{"formula": "barium bismuth phosphide Ba6BiP3", "sg": "P2_1/m, no. 11", "xc": "r2SCAN+rVV10", "incompressibility [GPa]": 29}
{"formula": "intermetallic Pa3Al", "sg": "I4/mmm, no. 139", "xc": "DFT (r2SCAN)", "incompressibility [GPa]": 99}
{"formula": "La2Zr2O7", "sg": "Fd-3m", "xc": "DFT (r2SCAN)", "incompressibility [GPa]": 170, "expt.": "bulk modulus = 168 GPa (powder, synchrotron XRD in a diamond anvil cell)"}
{"formula": "intermetallic Mn3Fe3Ga2", "sg": "Pmmm, no. 47", "xc": "DFT (r2SCAN)", "incompressibility [GPa]": 122}
{"formula": "magnesium molybdenum oxide Mg3MoO6", "sg": "R-3, no. 148", "xc": "DFT (r2SCAN)", "incompressibility [GPa]": 146}
{"formula": "Ruddlesden-Popper Ba2ZrO4", "sg": "I4/mmm", "xc": "DFT (r2SCAN)", "incompressibility [GPa]": 116}
{"formula": "In5P3S3", "sg": "Cm, no. 8", "xc": "r2SCAN+rVV10", "incompressibility [GPa]": 44}
{"formula": "intermetallic Cu27Ag13", "sg": "P1, no. 1", "xc": "DFT (r2SCAN)", "incompressibility [GPa]": 135}
{"formula": "BiSc4Te3", "sg": "P-3m1", "xc": "r2SCAN+rVV10", "incompressibility [GPa]": 69}
{"formula": "Zr4MoZn3", "sg": "P4/mmm", "xc": "DFT (r2SCAN)", "incompressibility [GPa]": 119}
{"formula": "intermetallic FeGa4", "sg": "Im-3m, no. 229", "xc": "DFT (r2SCAN)", "incompressibility [GPa]": 89}
{"formula": "molybdenum germanide MoGe", "sg": "P2_13, no. 198", "xc": "DFT (r2SCAN)", "incompressibility [GPa]": 201}
{"formula": "titanium aluminum silicide Ti6AlSi", "sg": "P-6m2, no. 187", "xc": "DFT (r2SCAN)", "incompressibility [GPa]": 130}
{"formula": "copper gallium aluminum sulfide Cu2GaAlS4", "sg": "I-4, no. 82", "xc": "DFT (r2SCAN)", "incompressibility [GPa]": 87}
{"formula": "yttrium zirconium nitride Y3Zr2N4", "sg": "C2/m, no. 12", "xc": "DFT (r2SCAN)", "incompressibility [GPa]": 160}
{"formula": "Zr2Ga3", "sg": "Fdd2", "xc": "DFT (r2SCAN)", "incompressibility [GPa]": 122}